Relaxed structures from a DFT study of Sb on Ta's site in LiTaO3 (R3c)

They can include metastable forms and reference structures, such as a clean host or a free molecule. Learned potentials proposed many of the starting structures, and made any amorphous part.

A periodic cell (Li16O48SbTa15, charge +2), relaxed in r2SCAN with forces of up to 0.45 eV/Å left:
80
Lattice="5.1374 -8.8982 0 -5.1374 -8.8982 0 -5.1374 -2.9661 -9.201" pbc="T T T"
Li -7.703 -16.286 -9.192
Li -2.596 -16.278 -9.191
Li -5.131 -11.846 -9.179
Li -0.083 -11.844 -9.183
Ta -5.15 -14.807 -8.505
Ta -2.587 -10.36 -8.472
Ta -5.13 -5.944 -8.504
Ta -7.732 -10.355 -8.425
O -4.509 -13.274 -7.561
O -4.101 -7.257 -7.553
O -4.109 -16.125 -7.54
O -6.758 -15.054 -7.498
O -1.618 -15.08 -7.521
O -6.732 -11.709 -7.527
O -1.533 -11.699 -7.456
O -4.22 -10.578 -7.506
O -7.047 -8.872 -7.456
O -1.897 -8.867 -7.511
O -4.423 -4.411 -7.53
O -4.265 -19.469 -7.359
Li -5.137 -17.683 -6.984
Li -2.579 -13.366 -7.017
Li -5.097 -8.892 -6.848
Li -2.515 -4.485 -6.849
Ta -2.586 -16.369 -6.199
Sb 0.005 -12.018 -6.242
Ta -5.172 -11.856 -6.198
Ta -2.585 -7.424 -6.191
O -1.008 -13.41 -5.368
O -3.645 -8.72 -5.263
O -3.651 -17.671 -5.233
O -3.283 -14.821 -5.208
O -6.158 -13.191 -5.245
O -3.511 -12.104 -5.248
O -5.785 -10.343 -5.2
O -0.945 -7.793 -5.216
O -6.114 -7.623 -5.168
O -3.169 -5.899 -5.205
O -3.523 -3.162 -5.174
O -0.976 -10.803 -4.665
Li -2.86 -10.367 -4.63
Li 2.538 -10.393 -4.562
Li -5.088 -5.969 -4.556
Li -0.098 -5.944 -4.613
Ta -2.582 -13.453 -4.064
Ta -5.164 -8.876 -3.874
Ta -2.554 -4.421 -3.875
Ta 0.024 -8.832 -3.777
O -1.474 -11.629 -3.512
O -4.041 -10.224 -2.985
O -1.484 -5.754 -2.951
O -1.635 -17.991 -2.885
O -1.541 -14.584 -2.919
O 0.982 -13.582 -2.874
O -4.096 -13.51 -2.876
O 1.034 -10.191 -2.897
O -4.495 -7.363 -2.908
O 0.699 -7.353 -2.876
O -1.893 -2.903 -2.918
O -1.624 -8.991 -2.804
Li -5.073 -11.834 -2.316
Li -2.56 -7.289 -2.284
Li 0.14 -11.857 -2.249
Li 2.623 -7.383 -2.201
Ta -0.011 -14.818 -1.567
Ta 2.59 -10.38 -1.565
Ta 0 -5.89 -1.558
Ta -2.609 -10.23 -1.546
O -3.545 -11.679 -0.688
O -0.948 -10.603 -0.668
O -1.028 -16.147 -0.626
O -0.658 -13.276 -0.639
O 1.563 -11.703 -0.635
O 1.951 -8.863 -0.572
O -1.047 -7.196 -0.583
O 1.641 -6.142 -0.584
O -0.652 -4.375 -0.622
O -0.901 -1.675 -0.595
O -3.294 -8.833 -0.549
O -3.53 -6.148 -0.538

A periodic cell (Li16O48SbTa15, charge +2), relaxed in r2SCAN with forces of up to 0.43 eV/Å left:
80
Lattice="5.1374 -8.8982 0 -5.1374 -8.8982 0 -5.1374 -2.9661 -9.201" pbc="T T T"
Li -2.652 -16.364 -9.142
Li -5.161 -11.862 -9.142
Ta -5.194 -6.152 -8.589
Ta -5.099 -14.813 -8.504
Ta -7.676 -10.384 -8.49
Ta -2.541 -10.435 -8.493
O -4.123 -7.41 -7.654
O -6.768 -15.062 -7.558
O -6.627 -11.68 -7.55
O -4.194 -19.657 -7.485
O -4.116 -16.15 -7.541
O -1.612 -15.033 -7.478
O -4.481 -13.306 -7.495
O -1.454 -11.772 -7.507
O -4.143 -10.593 -7.459
O -7.097 -8.859 -7.504
O -1.854 -8.882 -7.51
Li -5.043 -17.819 -6.889
Li -7.407 -13.331 -6.921
O -4.162 -4.841 -6.927
Li -2.538 -13.368 -6.841
Li -5.171 -8.93 -6.838
Ta -2.529 -7.509 -6.354
Ta -2.593 -16.284 -6.162
Ta -5.104 -11.845 -6.167
Sb 0.017 -11.851 -6.12
O -3.63 -5.646 -5.756
O -6.213 -13.194 -5.278
O -3.639 -17.618 -5.249
O -3.239 -14.761 -5.205
O -1.02 -13.185 -5.189
O -3.501 -12.052 -5.165
O -5.768 -10.323 -5.211
O -0.704 -10.307 -5.205
O -3.598 -8.633 -5.232
O -6.111 -7.632 -5.182
O -1.025 -7.571 -5.191
O -3.482 -3.024 -5.083
Li -2.561 -19.144 -4.588
Li -0.051 -5.917 -4.638
Li -0.123 -14.817 -4.547
Li -2.598 -10.344 -4.539
Ta -2.565 -13.325 -3.862
Ta -5.128 -8.877 -3.875
Ta -0.017 -8.932 -3.891
Ta -2.537 -4.297 -3.856
O 0.959 -13.58 -2.952
O -1.581 -5.757 -2.997
O -1.625 -18.013 -2.871
O -1.562 -14.665 -2.92
O -4.212 -13.532 -2.861
O -1.93 -11.82 -2.868
O -4.105 -10.197 -2.931
O 1.034 -10.174 -2.884
O -1.647 -9.094 -2.899
O 0.656 -7.368 -2.935
O -4.481 -7.342 -2.934
O -1.835 -2.915 -2.841
Li -2.53 -16.29 -2.311
Li 0.01 -11.853 -2.266
Li -5.04 -11.819 -2.313
Li -2.576 -7.39 -2.3
Ta 0.017 -6.008 -1.666
Ta 0.007 -14.811 -1.596
Ta -2.548 -10.353 -1.571
Ta 2.6 -10.357 -1.53
O -0.628 -13.274 -0.655
O -1.023 -16.14 -0.635
O -3.609 -11.652 -0.574
O 1.588 -11.715 -0.632
O -0.913 -10.565 -0.599
O -3.23 -8.85 -0.607
O -1.035 -7.257 -0.643
O -3.527 -6.158 -0.574
O 1.618 -6.201 -0.6
O -0.705 -4.452 -0.612
O 1.923 -8.876 -0.54
O -0.901 -1.666 -0.503
Li 0.006 -17.706 -0.115
Li -2.562 -13.337 -0.126

A periodic cell (Li38O114SbTa37, charge +2), relaxed in r2SCAN with forces of up to 0.11 eV/Å left:
190
Lattice="7.706 10.3812 4.6005 12.8434 -1.483 -4.6005 -5.1374 11.8642 -4.6005" pbc="T T T"
O 8.409 8.929 -7.567
O 6.15 10.534 -7.46
O 8.566 11.661 -7.382
Li 5.12 8.859 -7.006
Li 7.722 13.451 -6.989
Li 10.321 8.882 -6.859
Sb 7.711 10.221 -6.258
Ta 10.275 5.956 -6.153
Ta 2.535 10.367 -6.207
Ta 10.252 14.813 -6.171
O 6.71 8.817 -5.385
O 4.211 10.138 -5.273
O 4.095 13.512 -5.255
O 12.202 3.023 -5.215
O 9.276 4.623 -5.21
O 6.779 5.707 -5.224
O 11.929 5.744 -5.208
O 4.46 7.42 -5.238
O 9.633 7.476 -5.211
O 1.549 9.047 -5.235
O 11.848 9.065 -5.222
O -0.925 10.187 -5.214
O 9.336 10.176 -5.204
O 1.936 11.893 -5.21
O 12.193 11.906 -5.214
O 9.189 13.463 -5.234
O 6.773 14.474 -5.232
O 11.9 14.603 -5.212
O 9.599 16.328 -5.199
O 11.823 17.948 -5.241
O 6.757 11.441 -4.693
Li 10.28 2.981 -4.574
Li 2.519 7.396 -4.573
Li 7.744 7.364 -4.555
Li 12.87 7.43 -4.565
Li 10.231 11.849 -4.578
Li -0.01 11.874 -4.565
Li 4.863 11.856 -4.641
Li 7.678 16.331 -4.576
Li 12.825 16.308 -4.615
Ta 5.135 8.782 -4.086
Ta 10.264 0.008 -3.885
Ta 7.696 4.445 -3.871
Ta 12.855 4.478 -3.889
Ta 0.005 8.925 -3.865
Ta 10.28 8.917 -3.869
Ta 12.826 13.305 -3.901
Ta 2.547 13.365 -3.894
Ta 15.403 17.746 -3.913
Ta 10.264 17.783 -3.885
Ta -2.6 13.317 -3.843
Ta 7.738 13.418 -3.793
O 6.246 10.619 -3.54
O 3.655 12.01 -2.986
O 13.757 17.562 -2.962
O 8.63 -0.211 -2.921
O 5.774 1.522 -2.891
O 10.938 1.51 -2.918
O 3.568 3.13 -2.9
O 8.726 3.12 -2.931
O 13.867 3.144 -2.939
O 6.06 4.23 -2.901
O 11.226 4.231 -2.898
O 3.237 6.003 -2.938
O 8.333 5.986 -2.923
O 13.504 5.996 -2.927
O 1.045 7.608 -2.939
O 11.295 7.587 -2.927
O 6.167 7.652 -2.932
O -1.634 8.703 -2.903
O 3.6 8.738 -2.929
O 8.661 8.689 -2.893
O 13.805 8.695 -2.933
O 0.664 10.449 -2.917
O 16.083 10.439 -2.927
O 10.927 10.452 -2.923
O -1.571 12.019 -2.909
O 13.865 12.019 -2.924
O 8.734 12.058 -2.9
O 0.925 13.14 -2.916
O 11.208 13.159 -2.903
O 16.355 13.16 -2.892
O -1.963 14.845 -2.886
O 3.235 14.859 -2.909
O 8.388 14.891 -2.886
O 13.514 14.856 -2.932
O 1.018 16.467 -2.925
O 6.18 16.48 -2.938
O 11.283 16.462 -2.929
O 16.435 16.466 -2.928
O 3.507 17.57 -2.922
O 8.631 17.59 -2.895
O 10.911 19.316 -2.94
O 6.074 13.245 -2.844
Li 7.705 1.482 -2.269
Li 5.156 5.946 -2.251
Li 10.282 5.941 -2.272
Li 15.42 5.936 -2.277
Li 2.636 10.389 -2.291
Li 7.83 10.398 -2.252
Li 12.858 10.373 -2.269
Li -0.014 14.834 -2.276
Li 15.445 14.819 -2.252
Li 5.151 14.927 -2.257
Li 7.694 19.287 -2.27
Li 0.041 5.963 -2.246
Li 10.294 14.843 -2.219
Ta -0.012 2.97 -1.57
Ta 5.108 2.961 -1.561
Ta 10.26 2.962 -1.594
Ta 2.607 7.436 -1.594
Ta 7.708 7.424 -1.574
Ta 12.849 7.427 -1.586
Ta 17.982 7.4 -1.59
Ta 0.022 11.853 -1.572
Ta 10.295 11.881 -1.562
Ta 15.417 11.857 -1.574
Ta 5.107 12.02 -1.556
Ta 12.873 16.218 -1.645
Ta 2.576 16.288 -1.588
Ta 5.137 20.77 -1.578
Ta 7.69 16.36 -1.54
O 1.963 8.979 -0.652
O 4.178 10.57 -0.697
O 6.772 11.643 -0.687
O 1.905 0.049 -0.604
O 4.096 1.657 -0.575
O 1.604 2.733 -0.568
O 6.774 2.755 -0.6
O 4.482 4.494 -0.602
O 9.665 4.481 -0.611
O 1.58 6.128 -0.634
O 6.695 6.1 -0.628
O 11.843 6.107 -0.628
O 4.23 7.207 -0.611
O 9.354 7.202 -0.611
O 14.493 7.194 -0.626
O 17.361 8.922 -0.591
O 7.059 8.967 -0.638
O 12.21 8.964 -0.632
O 14.422 10.545 -0.61
O 19.542 10.527 -0.622
O 9.275 10.555 -0.63
O 17.072 11.648 -0.602
O 1.667 11.687 -0.618
O 11.945 11.674 -0.61
O 4.441 13.412 -0.57
O 9.642 13.408 -0.602
O 14.78 13.388 -0.613
O 1.564 14.985 -0.624
O 6.691 15.002 -0.616
O 11.841 14.982 -0.628
O 4.227 16.102 -0.614
O 9.341 16.108 -0.6
O 1.931 17.829 -0.626
O 7.037 17.862 -0.596
O 4.13 19.438 -0.637
O 1.644 20.538 -0.628
Li 2.55 4.449 0.044
Li 7.712 4.467 0.026
Li 5.145 8.916 0.007
Li 10.275 8.906 0.026
Li 15.416 8.879 0.015
Li 7.71 13.352 0.037
Li 5.13 17.825 0.046
Li 12.857 13.347 0.06
Li 2.54 13.368 0.095
Ta 5.136 5.927 0.731
Ta 10.284 5.947 0.721
Ta 2.597 10.393 0.699
Ta 7.701 10.39 0.713
Ta 12.837 10.39 0.723
Ta 10.274 14.84 0.739
Ta 5.16 14.892 0.771
O 3.6 9.068 1.649
O 3.498 5.702 1.712
O 5.793 7.453 1.685
O 10.92 7.473 1.682
O 13.843 9.045 1.667
O 8.71 9.075 1.671
O 6.064 10.18 1.678
O 11.194 10.182 1.685
O 8.333 11.933 1.658
O 6.139 13.518 1.678
O 8.642 14.635 1.71
O 5.824 16.387 1.706
Li 7.721 7.411 2.305
Li 5.153 11.862 2.333
Li 10.255 11.869 2.342
Li 7.678 10.351 4.541

A periodic cell (Li16O48SbTa15, charge +2), relaxed in HSE06 with forces of up to 0.32 eV/Å left:
80
Lattice="5.1374 -8.8982 0 -5.1374 -8.8982 0 -5.1374 -2.9661 -9.201" pbc="T T T"
Li -5.128 -11.846 -9.186
Li -0.087 -11.847 -9.196
Ta -5.15 -14.81 -8.503
Ta -2.586 -10.359 -8.47
Ta -5.137 -5.955 -8.506
Ta -7.737 -10.358 -8.426
O -4.528 -13.28 -7.558
O -4.11 -16.113 -7.533
O -6.746 -15.066 -7.497
O -1.61 -15.092 -7.524
O -6.729 -11.689 -7.523
O -1.535 -11.681 -7.451
O -4.205 -10.59 -7.504
O -7.067 -8.875 -7.454
O -1.912 -8.87 -7.505
O -4.098 -7.242 -7.549
O -4.434 -4.42 -7.538
O -4.246 -19.479 -7.354
Li -5.139 -17.687 -6.991
Li -2.581 -13.368 -7.03
Li -7.651 -13.387 -6.86
Li -5.095 -8.898 -6.859
Ta -2.589 -16.378 -6.2
Sb -0.001 -12.019 -6.24
Ta -5.167 -11.859 -6.195
Ta -2.582 -7.425 -6.19
O -1.016 -13.408 -5.366
O -3.642 -8.706 -5.257
O -3.654 -17.654 -5.227
O -3.267 -14.824 -5.206
O -6.16 -13.174 -5.242
O -3.524 -12.112 -5.243
O -5.766 -10.349 -5.198
O -0.953 -7.798 -5.209
O -6.125 -7.638 -5.172
O -3.151 -5.91 -5.201
O -3.535 -3.184 -5.167
O -0.964 -10.804 -4.653
Li -2.857 -10.372 -4.643
Li 2.533 -10.398 -4.575
Li -5.088 -5.973 -4.57
Li -0.098 -5.939 -4.62
Ta -2.578 -13.452 -4.061
Ta -5.162 -8.876 -3.876
Ta -2.557 -4.421 -3.877
Ta 0.019 -8.828 -3.77
O -1.472 -11.614 -3.526
O -4.039 -10.206 -2.973
O -1.615 -18.003 -2.88
O -1.534 -14.573 -2.919
O 0.995 -13.594 -2.871
O -4.082 -13.518 -2.875
O 1.039 -10.168 -2.889
O -4.512 -7.368 -2.905
O 0.68 -7.356 -2.871
O -1.484 -5.736 -2.941
O -1.915 -2.907 -2.916
O -1.613 -8.991 -2.789
Li 0.139 -11.854 -2.268
Li -5.073 -11.839 -2.329
Li -2.563 -7.287 -2.294
Li -2.516 -16.285 -2.212
Ta -0.014 -14.816 -1.569
Ta 2.591 -10.379 -1.564
Ta 0.001 -5.893 -1.56
Ta -2.614 -10.221 -1.535
O -3.548 -11.662 -0.685
O -0.962 -10.608 -0.663
O -1.029 -16.13 -0.621
O -0.642 -13.277 -0.637
O 1.561 -11.685 -0.631
O 1.97 -8.865 -0.57
O -1.047 -7.176 -0.578
O 1.629 -6.152 -0.58
O -0.632 -4.378 -0.623
O -0.914 -1.687 -0.59
O -3.283 -8.832 -0.543
O -3.542 -6.157 -0.535
Li -2.566 -13.319 -0.007
Li 2.541 -13.312 -0.003

A periodic cell (Li16O48SbTa15, charge +2), relaxed in DD-RSH-CAM with forces of up to 0.24 eV/Å left:
80
Lattice="5.1374 -8.8982 0 -5.1374 -8.8982 0 -5.1374 -2.9661 -9.201" pbc="T T T"
Li -5.125 -11.846 -9.188
Ta -5.152 -14.811 -8.503
Ta -2.584 -10.357 -8.472
Ta -5.139 -5.952 -8.497
Ta -7.739 -10.359 -8.423
O -4.543 -13.281 -7.555
O -4.104 -16.1 -7.526
O -6.738 -15.082 -7.49
O -1.607 -15.108 -7.525
O -6.717 -11.669 -7.52
O -1.521 -11.669 -7.45
O -4.193 -10.607 -7.501
O -1.924 -8.87 -7.501
O -4.09 -7.226 -7.542
O -4.455 -4.411 -7.531
O -7.092 -8.873 -7.448
O -4.239 -19.495 -7.343
Li -5.139 -17.686 -7.002
Li -2.578 -13.365 -7.046
Li -7.652 -13.389 -6.869
Li -5.091 -8.903 -6.865
Ta -2.588 -16.377 -6.191
Sb -0.004 -12.022 -6.246
Ta -5.165 -11.859 -6.194
Ta -2.585 -7.428 -6.186
O -1.022 -13.394 -5.376
O -3.644 -8.703 -5.253
O -3.664 -17.635 -5.221
O -3.248 -14.818 -5.2
O -6.173 -13.159 -5.24
O -3.531 -12.129 -5.238
O -5.744 -10.349 -5.195
O -0.962 -7.81 -5.202
O -6.131 -7.656 -5.169
O -3.135 -5.912 -5.196
O -3.558 -3.207 -5.163
O -0.959 -10.82 -4.657
Li -2.848 -10.385 -4.653
Li 2.523 -10.403 -4.588
Li -5.094 -5.969 -4.588
Li -0.098 -5.927 -4.627
Ta -2.568 -13.454 -4.065
Ta -5.159 -8.874 -3.874
Ta -2.563 -4.423 -3.875
Ta 0.011 -8.827 -3.763
O -1.461 -11.613 -3.565
O -4.022 -10.192 -2.97
O -1.599 -18.024 -2.872
O -1.52 -14.554 -2.919
O 1.005 -13.611 -2.863
O -4.067 -13.534 -2.874
O 1.044 -10.153 -2.889
O -4.525 -7.366 -2.906
O 0.661 -7.355 -2.869
O -1.472 -5.719 -2.938
O -1.937 -2.906 -2.917
O -1.605 -9 -2.777
Li -5.063 -11.843 -2.341
Li 0.138 -11.85 -2.291
Li -2.557 -7.282 -2.309
Li -2.515 -16.289 -2.218
Ta -0.011 -14.818 -1.571
Ta 2.588 -10.377 -1.563
Ta 0.001 -5.897 -1.557
Ta -2.617 -10.211 -1.518
O -3.559 -11.643 -0.679
O -0.977 -10.623 -0.653
O -1.038 -16.116 -0.619
O -0.626 -13.282 -0.632
O 1.547 -11.672 -0.63
O 1.987 -8.862 -0.567
O -1.057 -7.156 -0.574
O 1.622 -6.167 -0.574
O -0.607 -4.374 -0.62
O -0.929 -1.703 -0.584
O -3.278 -8.828 -0.532
O -3.55 -6.172 -0.532
Li -2.568 -13.315 -0.017
Li 2.537 -13.306 -0.014
Li 5.04 -8.886 -0.013
